Compound  Space group  Case  Theory  Remark  Result  experimental value
Ga₃ScO₆  Cm  -  rSCAN  -  electron effective mass 0.32 m_e  -
MnS  Cmc2₁  uniaxial ε_[100] = -2.25%, ε⊥ = 0  PBE  -  theoretical band gap 1.34 eV  -
Mn2AgZn  P4/mmm  -  PBE  not the ground state  volume 15.0 Å³/atom  -
SnTiTeSSe₂  -  2D sheet  PBE  -  lattice constant a 7.479 Å; lattice constant b 7.601 Å; mean distance to the nearest neighbour 2.572 Å; height between the outermost atoms 3.671 Å; shortest distance from Ti to its first shell of neighbours 2.321 Å; longest distance from Ti to its first shell of neighbours 2.922 Å  -
rock-salt VC  Fm3̄m  -  optB86b-vdW  -  formation energy -0.53 eV/atom  formation enthalpy -102.6 kJ/mol (298 K)
Ni  Fm-3m  -  r2SCAN  -  elastic Debye temperature 515.4 K  Debye temperature 450 K (low-temperature value)
ordered Hf₀.₇₅Zr₀.₂₅O₂  Amm2  +0.8% [100] uniaxial strain  PBE  -  electron effective mass 0.86 m_e  -
Fe7Ni  P-6m2  -  PBEsol  -  formation energy 0.01 eV/atom  -
VInC₂  P3m1  ordered, space group P3m1, 20% unlike pairs  PBE+SOC  doubtful: a label or description may not fit the structure that was computed  density of states within about 0.4 eV of the Fermi level 0.389 states/eV per atom  -
alpha-FeSO₄  -  +1.2% [100] uniaxial strain  PBE  -  largest spin moment on one atom 3.339 μB; energy relative to the unstrained cell 0.570 meV/atom; uniaxial stress, positive in tension 1.043 GPa  unstrained FeSO4 (CrVO4 type, Cmcm): ordered moment 4.1 μB (for Fe)
EuAg4Cd8  I4/mmm  -  PBE+U  -  formation energy -0.16 eV/atom  -
SnZrS₄  -  2D sheet  PBE  -  lattice constant a 3.680 Å; lattice constant b 6.483 Å; mean distance to the nearest neighbour 2.572 Å; height between the outermost atoms 2.929 Å  -
AgInTe₂  P4̄2₁m  -  LDA  without LO-TO splitting  highest zone-center phonon 151 cm-1  AgInTe2 (I-42d): highest zone-centre phonon 168 cm⁻¹ (far-infrared reflectivity)
Zn₅Y  P6/mmm  -  optB88-vdW  -  density of states within about 0.2 eV of the Fermi level 0.321 states/eV per atom  -
In4Se3S  P3m1  +1% biaxial strain in the (0001) plane  HSE06  -  theoretical smallest direct gap 0.981 eV  -
AlBP2  Amm2  -  LDA  -  theoretical smallest direct gap 0.998 eV  -